Simulation summary

La2 Lu1 O10 S4 Ti4 Y1 (space group #38); HSE; calculated E_g 1.88 eV
(10-10)-oriented rocksaline MgMoN2 surface; r²SCAN; valence band maximum below the vacuum level 3.37 eV
BaSnGe (space group Pnma), (011) surface; r²SCAN; surface energy 0.44 J/m^2
alpha-Li2O; r²SCAN; Young modulus 176 GPa; vs experimental value: Young's modulus 140 GPa (ceramic)
Zr-Re-Os compound Zr6ReOs2 (space group #140), (1 0 3)-oriented surface; r²SCAN; surface energy 2.00 J/m^2
Ca3Y2C10 (calcium yttrium carbide) (space group #12); r²SCAN; formation energy with respect to competing phases 76 meV per atom; electronic density of states at the Fermi level N(E_F) 0.14 per eV per atom
Zr2C (zirconium carbide) (space group #136); r²SCAN; average volume per atom 17.2 Å^3/atom
Ti3SnO7 (titanium tin oxide) (space group #11); HSE; calculated minimum vertical gap between the valence and conduction bands 2.82 eV; theoretical density 4.74 g cm⁻³; formation energy with respect to competing phases 49 meV per atom
L12 TiPt3 (space group Pm-3m); r²SCAN; theoretical density 17.44 g cm⁻³; formation energy with respect to competing phases -63 meV per atom; cohesive energy per atom 6.35 eV per atom; electronic density of states at the Fermi level N(E_F) 0.25 per eV per atom
(1 0 0)-oriented In1 P1 Si4 surface (space group #5); r²SCAN; surface energy 0.68 J/m^2
SrGa2O4 (strontium gallium oxide) (space group #62); r²SCAN; net magnetization 0.00 Bohr magnetons per atom
B2 Be1 S4 (space group #82); r²SCAN; static k value 7.6
Al1 As2 Ga1 Ge1 Si1 (space group #156); r2SCAN+rVV10; average volume per atom 22.1 Å^3/atom
Li5SrMgBi2Sb (space group R3m), temperature: 600, bands: hse06, carriers: electrons, doping: 19; strained cells' levels (r2SCAN, without spin-orbit coupling); electron DP constant 2.1 eV
Cu2Ti3Nb2O12 (copper titanium niobium oxide) (space group #5); HSE; calculated minimum vertical gap between the valence and conduction bands 2.63 eV; theoretical density 4.20 g cm⁻³; formation energy with respect to competing phases 11 meV per atom
Cs4Te3SeS2 (space group P1), (-211) surface; r2SCAN+rVV10; surface energy 0.30 J/m^2
CsNi2Te2 (space group I4/mmm); r²SCAN; net magnetization 0.00 Bohr magnetons per atom
Ba2Nb3O9 (space group P-3m1), start: PBEsol; G0W0@PBEsol; G0W0 quasiparticle weight at the Fermi level (PBEsol starting point) 0.63; reduction in band dispersion at E_F by G₀W₀ corrections to PBEsol 5 %; G0W0 occupied bandwidth (PBEsol starting point) 0.48 eV
ZnSiAs2 (space group I-42d), temperature: 300; Boltzmann equation in PET-MAD, on a structure that the potential relaxed and DFT didn't; ratio of coherences' conductivity κ_C to total lattice thermal conductivity at room temperature (Boltzmann equation, machine-learned force field) 0.72 %; four-phonon scattering fraction for heat-carrying phonons at room temperature (BTE, MLIP) 10.3 %; Λ at κ_cum/κ_L = 0.5 (MLP-based phonon BTE, 300 K) 252.5 nm; MLIP lattice thermal conductivity in the a direction at room temperature from the phonon BTE 25.20 W/(m·K); lattice thermal conductivity along the b axis at room temperature from the Boltzmann transport equation with a machine-learning potential 25.20 W/(m·K); c-axis phonon thermal conductivity κ_ph at room temperature (Boltzmann transport equation, MLFF) 23.02 W/(m·K); vs experimental value: thermal conductivity 0.14 W/(cm K) (300 K), thermal conductivity 14 W/(m K) (300 K)
Br2 Cl6 Ge1 Na4 Sn1 (space group #6); r2SCAN+rVV10; average volume per atom 25.2 Å^3/atom
KAuS (potassium gold sulfide) (space group #37), temperature: 300; HSE; largest principal value of the lattice thermal conductivity tensor at room temperature (HSE06, phonon BTE) 0.98 W/(m·K); average lattice thermal conductivity without isotope scattering at room temperature from the Boltzmann transport equation using HSE06 0.81 W/(m·K); fraction of the scattering of heat-carrying phonons arising from four-phonon (4ph) processes in an HSE06 Boltzmann transport calculation at room temperature 15.0 %; phonon mean free path at which the normalized cumulative κ_L reaches 0.5 (BTE with HSE06, T = 300 K) 19.3 nm; phonon thermal conductivity along a at room temperature from the BTE with HSE06 force constants 0.72 W/(m·K); b-axis lattice thermal conductivity at room temperature (HSE06, phonon BTE) 0.98 W/(m·K)
InGa2P3 (indium gallium phosphide) (space group #44), temperature: 300; HSE; κ_L along c at room temperature (HSE06, phonon BTE) 52.04 W/(m·K)
Bi1 Sb1 Se2 Te2 (space group #8), temperature: 600, bands: hse06, carriers: electrons, doping: 19; phonons at Γ and the response to a field (r2SCAN+rVV10); total (electronic + ionic) dielectric constant passed to AMSET 95.7; effective polar-mode energy E_po 15 meV
SrPbHg6Ti8O24 (space group R-3); r²SCAN; theoretical density 8.07 g cm⁻³; formation energy with respect to competing phases 44 meV per atom; cohesive energy per atom 5.14 eV per atom